We ran GGA-PBEsol on ZnSnMgO3 (P3m1) and found that its V/N is 14.2 A^3/atom.
We ran r²SCAN on NiCo3RuSi10 (Cm) (at 12 GPa) and found that its V/N is 12.3 A^3/atom.
We ran PBE+U on K2NiF4-type dipotassium manganese tetrafluoride and found that its V/N is 17.0 A^3/atom.
When SnZr3O8 (R-3) is calculated with PET-OMat-S (machine-learned potential), the V/N is 11.8 A^3/atom.
When In2Mn3Mg3 (C2) is calculated with GGA-PBE, the V/N is 18.8 A^3/atom.
We ran GGA-PBE on rock-salt scandium monoselenide (Fm-3m) and found that its V/N is 20.6 A^3/atom. Experiment gives it a volume of 20.09 Å³/atom (diffraction).
We ran Tersoff (force field) on SiGe (Imm2) (-1.6% uniaxial strain along [100]) and found that its V/N is 21.1 A^3/atom.
We ran LDA on A15 V3Si (Pm-3n) and found that its V/N is 12.2 A^3/atom. When it is measured, the volume is 13.03 Å³/atom (diffraction).
We ran GGA-PBEsol on Co2Fe (C2/m) (-1.5% biaxial strain in the (001) plane) and found that its V/N is 10.5 A^3/atom.
When L12 Zn3Ti is calculated with LDA, the V/N is 13.8 A^3/atom. Experimentally, Zn3Ti (Pm-3m) has a volume of 15.20 Å³/atom (diffraction).
We ran rev-vdW-DF2 on germanium(II) fluoride (P212121) (+1.5% uniaxial strain along [001]) and found that its V/N is 15.9 A^3/atom. In experiments on unstrained GeF2 (P212121), the volume is 16.73 Å³/atom (diffraction).
When Al4TeSe2S (P31m) is calculated with PBE+D3(BJ), the V/N is 25.4 A^3/atom.
When HfV2O6 (C222) (-1% biaxial strain in the (100) plane) is calculated with GGA-PBE, the V/N is 20.6 A^3/atom.
We ran PBE+D3(BJ) on GaIn2AlO6 (R3) (-3% biaxial strain in the (0001) plane) and found that its V/N is 10.7 A^3/atom.
We ran PBE+D3(BJ) on Ga2SeS (P-6m2) and found that its V/N is 22.8 A^3/atom.
We ran vdW-DF-cx on HfSi3C3Sn (R3m) and found that its V/N is 13.9 A^3/atom.